{"compound": "Ca2InPO2", "space_group": "I4/mmm", "method": "MACE-MPA-0 (machine-learned potential)", "atomic volume [Å3/atom]": 17.8}
{"compound": "orthorhombic BiAgZn2O4", "space_group": "Pmc2_1, #26", "method": "PBEsol", "atomic volume [Å3/atom]": 13.5}
{"compound": "tetragonal Zn2VLa", "space_group": "P4/mmm, #123", "method": "r2SCAN", "remark": "not the ground state; doubtful", "atomic volume [Å3/atom]": 20.0}
{"compound": "monoclinic Ga4ZnNi", "space_group": "C2/m, #12", "system": "-2.25% biaxial strain parallel to (001)", "method": "MACE-MPA-0 (machine-learned potential)", "atomic volume [Å3/atom]": 16.6}
{"compound": "delta-SnAu", "method": "LDA", "atomic volume [Å3/atom]": 21.9, "measured": "volume = 22.35 Å³/atom (diffraction)"}
{"compound": "TaW2Co2", "space_group": "I4/mmm", "method": "EAM (force field)", "atomic volume [Å3/atom]": 14.7}
{"compound": "trigonal Mn3HgS4", "space_group": "P-3m1, #164", "system": "at 1.5 GPa", "method": "SevenNet-l3i5 (machine-learned potential)", "atomic volume [Å3/atom]": 20.3}
{"compound": "cubic chromium disulfide", "space_group": "Fd-3m, #227", "system": "-3% biaxial strain parallel to (001)", "method": "PET-OMat-S (machine-learned potential)", "atomic volume [Å3/atom]": 17.4}
{"compound": "trigonal AlGaSb2", "space_group": "P3m1, #156", "method": "PBE+D3(BJ)", "atomic volume [Å3/atom]": 29.4}
{"compound": "cubic AlGe2TaO6", "space_group": "Fm-3m, #225", "method": "PBEsol", "atomic volume [Å3/atom]": 11.2}
{"compound": "MnPdTe2", "space_group": "P-3m1", "method": "PBEsol", "atomic volume [Å3/atom]": 21.0}
{"compound": "tetragonal Ag2PbO2", "space_group": "I4_1/amd, #141", "method": "PBEsol", "atomic volume [Å3/atom]": 16.5, "measured": "Ag2PbO2 (C2/c): volume = 17.30 Å³/atom (diffraction)"}
{"compound": "monoclinic Sn3SiO8", "space_group": "P2/m, #10", "system": "at 5 GPa", "method": "CHGNet 0.3.0 (machine-learned potential)", "atomic volume [Å3/atom]": 11.1}
{"compound": "rhombohedral Cr3Mo3Ge2", "space_group": "R32, #155", "method": "PBE", "atomic volume [Å3/atom]": 13.8}
{"compound": "GeSi2", "space_group": "I4/mmm", "method": "PET-OMat-S (machine-learned potential)", "atomic volume [Å3/atom]": 16.8}
{"compound": "HfCl4", "space_group": "P2/c", "system": "-0.75% biaxial strain in the (001) plane", "method": "LDA", "atomic volume [Å3/atom]": 24.3, "measured": "unstrained HfCl4 (P2/c): volume = 27.35 Å³/atom (diffraction)"}
{"compound": "VNbCN", "space_group": "P3m1", "method": "PET-OMat-S (machine-learned potential)", "atomic volume [Å3/atom]": 10.0}
{"compound": "hexagonal MoWS2Te2", "space_group": "P-6m2, #187", "system": "+0.8% biaxial strain parallel to (10-10)", "method": "rev-vdW-DF2", "atomic volume [Å3/atom]": 21.8}
{"compound": "monoclinic Mo3WS3Te5", "space_group": "Pm, #6", "system": "-1.6% biaxial strain parallel to (001)", "method": "rev-vdW-DF2", "atomic volume [Å3/atom]": 22.4}
{"compound": "B1 silver bromide", "system": "at 3 GPa", "method": "PET-OMat-S (machine-learned potential)", "atomic volume [Å3/atom]": 23.3, "measured": "AgBr (Fm-3m) at ambient pressure: volume = 24.04 Å³/atom (diffraction)"}
{"compound": "rock-salt hafnium nitride", "method": "r2SCAN", "atomic volume [Å3/atom]": 11.5, "measured": "volume = 11.53 Å³/atom (diffraction)"}
{"compound": "IrPt3Si4", "space_group": "Pm", "method": "PBEsol", "atomic volume [Å3/atom]": 14.6}
{"compound": "WSTe", "space_group": "P-6m2", "method": "PBE+D3(BJ)", "atomic volume [Å3/atom]": 20.5}
{"compound": "CoVSi2", "space_group": "Pmmm", "method": "PBE", "atomic volume [Å3/atom]": 11.8}